Simulation summary

compound, symmetry, case, functional, remark, highest-frequency Γ mode without LO–TO splitting [cm-1], lab value
CsIrSe2, P-3m1, on the lattice of CsIrS2, HSE06, without LO-TO splitting, 256, -
PdNi2Ge4, R-3m, +1.5% biaxial strain in the (0001) plane, r²SCAN, without LO-TO splitting, 266, -
HfS6W2, P-31m, -, optPBE-vdW, without LO-TO splitting, 357, -
wurtzite GaAs, P63mc, "+3% biaxial strain in the (11-20) plane, other dimensions held", PET-OMAD-S+D3(BJ) (machine-learned potential), without LO-TO splitting, 250, "GaAs (P63mc): highest zone-centre phonon = 267 cm⁻¹ (nanostructure, Raman scattering at room temperature)"
Ge2SrTe3, P-3m1, in the SrSn2Te3 lattice, PBEsol, without LO-TO splitting, 135, -
Cd4Se5Sn, I-4, +2% biaxial strain parallel to (001), PBEsol, without LO-TO splitting, 179, -
LuRb2S4Sc, P-3m1, -, r2SCAN+D3(BJ), without LO-TO splitting, 350, -
ilmenite zinc tin trioxide, -, +3% biaxial strain parallel to (0001), PBEsol, without LO-TO splitting, 574, -